Computed values

We ran r2SCAN meta-GGA on Sc2O in P63mc and found that its DOS within ~0.2 eV of E_F is 0.875 states/eV per atom. When CGe7 in P3m1, trigonal is calculated with HSE06 hybrid DFT, the DOS within ~0.2 eV of E_F is 0.059 states/eV per atom. When FeCrTa2 in Fm-3m, cubic ((001) biaxial strain, ε = +1%) is calculated with HSE06 hybrid DFT, the softest optical mode frequency at q = 0 (negative if unstable) is 165.6 1/cm. When AlGa3N3As in Cm, monoclinic is calculated with N12, the enthalpy of formation is -0.33 eV per atom. When LiSeAsS in Pm, monoclinic is calculated with PET-OMAD-S (machine-learned potential), the softest optical mode frequency at q = 0 (negative if unstable) is 98.91 1/cm. We ran GGA-PBEsol on NiRuSc2 in P4/mmm, tetragonal (remark: without LO-TO splitting) and found that its top zone-centre optical mode is 322 1/cm. When RuYLa2Sr in P4/mmm, tetragonal is calculated with HSE06 hybrid DFT, the DOS within ~0.2 eV of E_F is 0.770 states/eV per atom. When GaZnLa2 in P4/mmm, tetragonal is calculated with TM, the DOS within ~0.2 eV of E_F is 1.023 states/eV per atom and the mean Fermi speed is 2.950 10⁵ m/s. When AlGa3As2Sb2 in P3m1, trigonal is calculated with PET-MAD-S 1.6 (machine-learned potential), the enthalpy of formation is -0.34 eV per atom. We ran GGA-PBEsol on GaPt2Sr2 in C2/m, monoclinic and found that its V/N is 23.0 Å³ per atom. We ran r2SCAN meta-GGA on Li2PdGa in F-43m and found that its electron-phonon coupling parameter is 0.440 and its electron mean free path (EMFP) at 300 K is 9.833 nm. When RuLaBa2O6 in R-3, rhombohedral ((0001) biaxial strain, ε = -1.5%) is calculated with GGA-PBEsol (remark: not the ground state), the softest optical mode frequency at q = 0 (negative if unstable) is -50.67 1/cm. When RbIF2 in P63/mmc, hexagonal (lattice parameters set to CsIF2 values) is calculated with vdW-DF3-opt1, the theoretical direct band gap is 2.141 eV. We ran HSE06 hybrid DFT on AlCuPtIr in Pmmm, orthorhombic and found that its theoretical band gap is 0.00 eV. When V5TaSe4 in Cmmm, orthorhombic is calculated with r²SCAN+rVV10, the theoretical band gap is 0.00 eV. When GaMn5 in Cmmm, orthorhombic is calculated with N12, the net spin moment is 0.60 μB per atom. When Al4CuNi2Co in Pmmm, orthorhombic is calculated with optB88-vdW, the enthalpy of formation is -0.53 eV per atom. When Pt5Pd in C2/m, monoclinic is calculated with r2SCAN meta-GGA, the V/N is 15.2 Å³ per atom. We ran vdW-DF-C09 on GaCo2Ge2 in P-3m1, trigonal and found that its DOS within ~0.2 eV of E_F is 0.336 states/eV per atom. When wurtzite beryllium oxide (strained +2.25% in shear between [1-100] and [11-20]) is calculated with GGA-PBEsol, the theoretical band gap is 7.43 eV. Experiment gives unstrained BeO (wurtzite, P63mc) a band gap of 10.6 eV. We ran DFT-LDA on In5P4As in Imm2 and found that its enthalpy of formation is -0.22 eV per atom. When LaAlGa2O6 in R-3 is calculated with GGA-PBEsol, the m_h* (harmonic average over directions) is 1.653 m₀, the modulus of rigidity (Hill average) is 68.93 GPa, the Young's modulus (Voigt–Reuss–Hill average) is 179.6 GPa, the elastic stiffness constant C11 is 292.8 GPa and the elastic stiffness constant C12 is 102.0 GPa. We ran SevenNet-0 (machine-learned potential) on Hf2Zr2C in P4/mmm and found that its enthalpy of formation is -0.39 eV per atom. We ran HSE06 hybrid DFT on tetragonal zircon bismuth vanadate ((001) biaxial strain, ε = +0.8%) and found that its theoretical band gap is 3.83 eV.